DFT results

PET-OMat-S (machine-learned potential) predicts that ZrMnGa2 in Cmmm has a min. optical phonon freq. at Γ (imag. as negative) of 81.06 cm⁻¹.

GGA-PBEsol predicts that CrCuS2 in R3m (biaxial ε∥ = +1%, (0001) plane) has a min. optical phonon freq. at Γ (imag. as negative) of 85.62 cm⁻¹.

SevenNet-l3i5 (machine-learned potential) gives ZnCdO2 in P3m1 (uniaxial [0001] strain of -3%) a min. optical phonon freq. at Γ (imag. as negative) of 37.84 cm⁻¹.

GGA-PBEsol gives Rb2PtCl6 in Fm-3m (on the lattice of K2PtCl6) a min. optical phonon freq. at Γ (imag. as negative) of 55.11 cm⁻¹, an orientationally averaged electronic relative permittivity εr,∞ of 3.556, a n∞ (orientational average) of 1.886 and a birefringence (ne − no) of 0.000. Experiment gives unstrained Rb2PtCl6 (Fm-3m) a refractive index of 1.817 (powder, at 589 nm, grain immersion in white light).

PET-OMat-S (machine-learned potential) gives Ni2Pt3Mn in P2/m a min. optical phonon freq. at Γ (imag. as negative) of 71.91 cm⁻¹.

MACE-MPA-0 (machine-learned potential) predicts that ZnMgSe2 in R3m has a min. optical phonon freq. at Γ (imag. as negative) of 52.52 cm⁻¹.

GGA-PBE gives Pb2AlNbO6 in P4/mmm a min. optical phonon freq. at Γ (imag. as negative) of -114.3 cm⁻¹.

PET-OMat-S+D3(BJ) (machine-learned potential) predicts that NbAs in I41md has a min. optical phonon freq. at Γ (imag. as negative) of 150.3 cm⁻¹.

MACE-MPA-0 (machine-learned potential) gives SnCo3Ti3Si2 in P-62m a min. optical phonon freq. at Γ (imag. as negative) of 105.8 cm⁻¹.

PET-OMat-S (machine-learned potential) predicts that GaB2Al3P6 in P31m has a min. optical phonon freq. at Γ (imag. as negative) of 110.8 cm⁻¹.

PET-OMat-S (machine-learned potential) gives Pt3NiSi4 in Pm a min. optical phonon freq. at Γ (imag. as negative) of 40.90 cm⁻¹.

GGA-PBEsol gives tetragonal LaOF in P4/nmm a min. optical phonon freq. at Γ (imag. as negative) of 125.5 cm⁻¹, an orientationally averaged electronic relative permittivity εr,∞ of 3.640, a n∞ (orientational average) of 1.908 and a birefringence (ne − no) of -0.114.

GGA-PBEsol predicts that Al3P2As in P3m1 has a min. optical phonon freq. at Γ (imag. as negative) of 75.04 cm⁻¹, an orientationally averaged electronic relative permittivity εr,∞ of 8.703, a n∞ (orientational average) of 2.950 and a birefringence (ne − no) of -0.002.

DFT-LDA predicts that PdSb2 in Pa-3 has a min. optical phonon freq. at Γ (imag. as negative) of 64.25 cm⁻¹.

r²SCAN predicts that HfGeO4 in C2/m (using the HfTiO4 cell parameters) has a min. optical phonon freq. at Γ (imag. as negative) of 64.16 cm⁻¹, an orientationally averaged electronic relative permittivity εr,∞ of 3.604 and a n∞ (orientational average) of 1.899.

GGA-PBE gives a freestanding sheet of BSb (+2% equibiaxial in-plane strain) a min. optical phonon freq. at Γ (imag. as negative) of 91.72 cm⁻¹.

GGA-PBE gives L10 GaTi in P4/mmm a min. optical phonon freq. at Γ (imag. as negative) of 182.9 cm⁻¹.

PET-OMAD-S (machine-learned potential) gives GeSb2SeTe3 in Imm2 a min. optical phonon freq. at Γ (imag. as negative) of -92.37 cm⁻¹.

MACE-MPA-0 (machine-learned potential) predicts that PtCo3GeSi3 in Pm has a min. optical phonon freq. at Γ (imag. as negative) of 97.79 cm⁻¹.

PET-OMat-S (machine-learned potential) gives Al2Zr4CN in P-3m1 a min. optical phonon freq. at Γ (imag. as negative) of 66.15 cm⁻¹.

PET-OMat-S (machine-learned potential) gives Mn2SeTe in P-6m2 a min. optical phonon freq. at Γ (imag. as negative) of 109.2 cm⁻¹.

r²SCAN predicts that antifluorite Mg2Ge in Fm-3m (using the Mg2Si cell parameters) has a min. optical phonon freq. at Γ (imag. as negative) of 227.9 cm⁻¹.

DFT-LDA gives GaInN2 in P3m1 (biaxial ε∥ = +0.75%, (0001) plane) a min. optical phonon freq. at Γ (imag. as negative) of 109.1 cm⁻¹.

GGA-PBE predicts that La2Si2O7 in Fd-3m (-1.6% uniaxial strain along [001]) has a min. optical phonon freq. at Γ (imag. as negative) of 39.21 cm⁻¹.

PET-OMat-S (machine-learned potential) gives ZnB2CGe in Pmn21 a min. optical phonon freq. at Γ (imag. as negative) of 44.45 cm⁻¹.

PET-MAD-S 1.6 (machine-learned potential) predicts that HfTa2MoC4 in R3m has a min. optical phonon freq. at Γ (imag. as negative) of 79.11 cm⁻¹.

GGA-PBE gives InGaAsBi in Pmm2 a min. optical phonon freq. at Γ (imag. as negative) of 30.75 cm⁻¹.

GGA-PBE gives tetragonal HfO2 (+3% uniaxial deformation along [100], cell otherwise fixed) a min. optical phonon freq. at Γ (imag. as negative) of -102.1 cm⁻¹.

SevenNet-0 (machine-learned potential) predicts that Pb2ZrSnO6 in P4mm has a min. optical phonon freq. at Γ (imag. as negative) of -58.29 cm⁻¹.

MACE-MPA-0 (machine-learned potential) predicts that BiAgCs2F6 in Fm-3m has a min. optical phonon freq. at Γ (imag. as negative) of -30.41 cm⁻¹.

PET-MAD-S 1.6 (machine-learned potential) predicts that PbSrF4 in P4/mmm (using the SrCaF4 cell parameters) has a min. optical phonon freq. at Γ (imag. as negative) of 95.59 cm⁻¹.

MACE-MPA-0 (machine-learned potential) gives SnPb2SeTe2 in Cm a min. optical phonon freq. at Γ (imag. as negative) of -41.25 cm⁻¹.